Calculated properties

NaAgS (No. 216) by HSEsol → calculated minimum direct band gap 1.263 eV
BaYSe2F (No. 123) by HISS → calculated minimum direct band gap 3.071 eV
GaAlSeS (No. 156) by GW (G0W0 from r2SCAN) → calculated minimum direct band gap 3.200 eV
CdZnSSe (No. 186) by M05-2X → calculated minimum direct band gap 4.539 eV; vs experiment: Cd0.5Zn0.5S0.5Se0.5 (wurtzite, P63mc): band gap = 2.45 eV (film, 300 K, optical transmission)
In3BP4 (No. 25), lattice fixed to that of Ga3BP4 by HSE06 → calculated minimum direct band gap 0.796 eV
Sr2AlO3H (I4mm) by WC → calculated minimum direct band gap 4.323 eV
In4AlAsP4 (No. 160) by HSE06 → calculated minimum direct band gap 1.278 eV
Sc5Ga3N8 (Pmmm) by GW (G0W0 from HSE06) → calculated minimum direct band gap 1.917 eV
MgTiRhIn (No. 216) by MS1 → calculated minimum direct band gap 1.160 eV
BaAlSnH (No. 156), lattice fixed to that of SrAlSnH by PBEsol → calculated minimum direct band gap 1.275 eV
Sc5Al2N7 (No. 166) by mTASK → calculated minimum direct band gap 2.342 eV
ZnTe (F-43m) by GLLB-SC → calculated minimum direct band gap 1.957 eV; vs experiment: band gap = 2.25 eV (sphalerite, at Γ)
Pb2ZnI6 (No. 162) by evGW0@r2SCAN → calculated minimum direct band gap 3.683 eV
TiS3 (No. 63), under biaxial strain of -0.75% in the (010) plane by GFN1-xTB (tight binding) (remark: doubtful: it relaxed to a cell whose proportions differ from the given one's by over 8%) → calculated minimum direct band gap 0.679 eV; vs experiment: unstrained TiS3 (P21/m): band gap = 1.07 eV (optical absorption)
Sr3Zn3BiAs2H3 (R3) by HSE06 → calculated minimum direct band gap 1.816 eV
SnPt2S4Se2 (No. 156), under uniaxial strain of -1.5% in the [1-100] direction by r2SCAN+rVV10 → calculated minimum direct band gap 1.140 eV
NaCa2TaO5 (No. 71) by PBEsol → calculated minimum direct band gap 3.299 eV
Mg2Zn3O5 (Cm) by GW (G0W0 from HSE06) → calculated minimum direct band gap 4.091 eV; vs experiment: Zn0.6Mg0.4O (alloy, wurtzite, P63mc): optical gap = 4.35 eV (film, 298 K, direct-gap plot, excitonic edge, barrier layer, optical transmittance)
MgHgZn2Te4 (P3m1) by PBE0 → calculated minimum direct band gap 1.959 eV, Voigt–Reuss–Hill shear modulus 17.99 GPa, Young's modulus (Voigt–Reuss–Hill average) 47.33 GPa, elastic stiffness coefficient c11 67.17 GPa, elastic stiffness coefficient c12 32.13 GPa, elastic stiffness coefficient c13 26.03 GPa
RbScSnBr6 (P312) by HSE03 → calculated minimum direct band gap 3.505 eV
SnBr2I2 (No. 15) by LDA → calculated minimum direct band gap 1.783 eV
half-Heusler NbFeSb, under biaxial strain of -2% in the (001) plane by HSE06 → calculated minimum direct band gap 2.076 eV
ordered AlP0.5As0.5 (No. 156) by LDA → calculated minimum direct band gap 1.835 eV
AgCuCdSnSeS3 (No. 1), under biaxial strain of -3% in the (010) plane by HSE06 → calculated minimum direct band gap 1.131 eV, energy relative to the unstrained structure 10.17 meV per atom, direction-averaged in-plane stress σip (positive for tension) -2.263 GPa
Te2Se (No. 186) by HSE06+D3(BJ) → calculated minimum direct band gap 0.729 eV
InGaS2 (Pmn21) by PBEsol → calculated minimum direct band gap 1.728 eV
ordered GaP0.6As0.4 (No. 8), P = 2 GPa by LDA → calculated minimum direct band gap 1.306 eV; vs experiment: GaP0.6As0.4 (alloy, F-43m): smallest direct gap = 2.16 eV (polycrystal, 1e+17 carriers per cm³, 300 K, electroreflectance)
cubic Rb2TeBr6 by WC → calculated minimum direct band gap 2.292 eV
Li2BiSbSe4 (No. 10), lattice fixed to that of Li2BiSbS4 by HSE06 → calculated minimum direct band gap 1.091 eV
Cu2SnS3 (No. 44) by HSE03 (remark: doubtful) → calculated minimum direct band gap 0.407 eV
Al2NP (No. 156), P = 2.5 GPa by HSE06 → calculated minimum direct band gap 0.337 eV
CdZn4S2Te3 (No. 160), under biaxial strain of -1.6% in the (10-10) plane by WC → calculated minimum direct band gap 0.476 eV